Benchmark for vacancy-ordered double perovskite Cs2PbCl6 (Fm-3m)

Volume
- calculated, r2SCAN+U: 32.76 Å³/atom
- calculated, DFT-PBE: 35.3 Å³/atom
- calculated, RPBE: 36.38 Å³/atom
- calculated, PW91: 34.95 Å³/atom
- calculated, DFT (r2SCAN): 32.55 Å³/atom
- calculated, PBEsol+D3(BJ): 28.78 Å³/atom
- calculated, MACE-MPA-0+D3(BJ) (machine-learned potential): 32.64 Å³/atom
- calculated, DFT (LDA): 28.43 Å³/atom
- calculated, DFT-PBEsol: 31.44 Å³/atom
- calculated, PET-OMat-S (machine-learned potential): 35.46 Å³/atom
- calculated, MACE-MPA-0 (machine-learned potential): 36.43 Å³/atom
- calculated, PET-OMAD-S (machine-learned potential): 31.5 Å³/atom
- calculated, hybrid DFT (HSE06): 34.28 Å³/atom
- calculated, PET-OMAD-S+D3(BJ) (machine-learned potential): 28.89 Å³/atom
- measured: 31.39 Å³/atom (diffraction)
- measured: 31.38 Å³/atom (diffraction)
- measured: 31.57 Å³/atom (diffraction)

Lattice constant a
- calculated, hybrid DFT (HSE06): 10.73 Å
- calculated, DFT-PBE: 10.83 Å
- calculated, DFT (r2SCAN): 10.54 Å
- measured: 10.42 Å (K2PtCl6 type)